Computed values

Calculations on CrRuAl3 (Pm-3m, cubic) with DFT (r2SCAN) yield a formation energy per atom of -0.4 eV/atom.
Calculations on CaIn2O4 (Cmcm) with DFT (r2SCAN) yield a mean atomic volume of 13 A^3/atom.
Calculations on Ni2Fe6O9(TeO3)2 (R32, rhombohedral) with r²SCAN+U+rVV10 yield a calculated minimum vertical gap between the valence and conduction bands of 2.46 eV.
Calculations on ZrAuGa (F-43m) with the relaxation of a second structure type (r²SCAN) yield an Eg(ZrBeSi-type) − Eg(original phase) at the DFT level of -0.79 eV and a ΔV/V for the transformation to the ZrBeSi structure type of -11.0 %.
With r²SCAN+rVV10, we obtain for La2Mg2Te5 (Pnma, orthorhombic) a mean atomic volume of 31 A^3/atom.
Calculations on RuO2(NO2)(NO3) (P-1, triclinic) with r²SCAN+rVV10 yield a net spin moment of 0.0 μB/atom.
Calculations on Tl3MnO6 (Ibca, orthorhombic) with r²SCAN+U+rVV10 yield a formation energy per atom of -1.1 eV/atom.
With DFT (r2SCAN), we obtain for FeRh3Al4 (Im-3m) a bulk modulus K of 197 GPa.
With DFT (r2SCAN), we obtain for Ni4Pd13Sn3 (P4mm, tetragonal) a calculated band gap of 0.0 eV.
Calculations on GaTa5O14 (P2/c) (no spin) with DFT (r2SCAN) yield a ρ_calc of 8.59 g/cm3 and an E_coh of 7.07 eV/atom.
Calculations on LiVWO6 (P-1, triclinic) with r²SCAN+rVV10 yield a bulk modulus K of 79 GPa.
With r²SCAN+U, we obtain for AuCrF3 (P4/nmm, tetragonal) (remark: the magnetic order is undecided) a net spin moment of 0.0 μB/atom.
Calculations on BaCu3O4 (Cmmm) with DFT (r2SCAN) yield a highest magnetic moment on any atom of 0.57 μ_B and a magnetization of 0.00 T.
When Zn2SnO4 (spinel, Fd-3m) is measured, the density is 6.393 g/cm³ (X-ray density). With r²SCAN+rVV10, we obtain for Zn2SnO4 (C2/m, monoclinic) a ρ_calc of 6.15 g/cm3 and an E_coh of 4.36 eV/atom.
Calculations on Li3YMn2Zr2N6 (Cm, monoclinic) (transition: Néel) with HSE06 fit to orders, Monte Carlo yield a T_N (HSE06, fit to magnetic configurations) of 424 K.
When B6O (R-3m) is measured, the volume is 7.34 Å³/atom (diffraction). With r²SCAN+rVV10, we obtain for alpha-B6O a mean atomic volume of 7 A^3/atom.
With the RPA on the spins' coupling (on r²SCAN+U's orbitals), we obtain for La2CuFeO6 (P21/c, monoclinic) a RPA energy gain of ferromagnetic over antiparallel alignment of -442 meV per magnetic atom and a RPA superexchange coupling across one anion of -73.6 meV.
Calculations on YFeOs (P4122, tetragonal) with r²SCAN with spin-orbit coupling, self-consistent yield a magnetic anisotropy constant K (r²SCAN, self-consistent) of -1.98 MJ/m³ and a self-consistent r2SCAN magnetic anisotropy energy per magnetic atom of -0.643 meV.
As measured, CrSBr (orthorhombic FeOCl-type, Pmmn) has an ordered moment of 3.09 μB (for Cr, 1.8 K, neutron powder diffraction). As measured, CrSBr (orthorhombic layered van der Waals, Pmmn) has a saturation moment per atom of 0.9167 μB (single crystal, in a saturating field, magnetization). With r²SCAN+rVV10, we obtain for CrSBr (P-3m1, trigonal) (remark: the magnetic order is undecided) a highest magnetic moment on any atom of 2.80 μ_B, a magnetization of 0.55 T and a min(E_non-FM) − EFM of 0.2 meV per magnetic atom.
Calculations on BaZrF6 (Fm-3m, cubic) with DFT (r2SCAN) yield a formation energy per atom of -4.1 eV/atom.
With r²SCAN+rVV10, we obtain for FrCuTe3Se (P212121, orthorhombic) a net spin moment of 0.0 μB/atom.
With DFT (r2SCAN), we obtain for Zr3Ti2Mn3 (C2, monoclinic) (spin polarization neglected) a formation energy per atom of 0.1 eV/atom.
With DFT (r2SCAN), we obtain for the (130) surface of Ti3BeO (Cmcm) a work function of 3.9 eV.
Calculations on ZnCr2O2(PO4)2 (P21/c, monoclinic) with r²SCAN+U yield a net spin moment of 0.3 μB/atom.
With r²SCAN+rVV10, we obtain for LaHfSbO5 (P21/c) a calculated band gap of 3.2 eV.
With DFT (r2SCAN), we obtain for Nb7Ge3 (Pnma, orthorhombic) an E_compound − E_competing phases of -7 meV atom⁻¹ and a DOS at EF of 0.30 per eV per atom.
Calculations on CoGe7 (P-1, triclinic) with DFT (r2SCAN) yield a highest magnetic moment on any atom of 1.07 μ_B, a magnetization of 0.00 T, an absolute DOS spin polarization at EF of 0.00 % and a min(E_non-FM) − EFM of -20 meV per magnetic atom.
With DFT (r2SCAN), we obtain for Fe4In4Th8As3PO20 (P4mm, tetragonal) a calculated band gap of 0.0 eV.
With DFT (r2SCAN), we obtain for the (101) facet of TiFe4ZnSi2 (P4/mmm, tetragonal) a surface energy σ of 2.2 J m⁻².
With DFT (r2SCAN), we obtain for CuCo2Se3 (P-3m1) a mean atomic volume of 18 A^3/atom.
With r²SCAN+rVV10, we obtain for the (101) facet of Hg2SnSiAs4 (I-4, tetragonal) a surface energy σ of 0.7 J m⁻².
With DFT (PBEsol), we obtain for the (0001) facet of Co3Ni4B3 (P63mc, hexagonal) a surface energy σ of 2.8 J m⁻².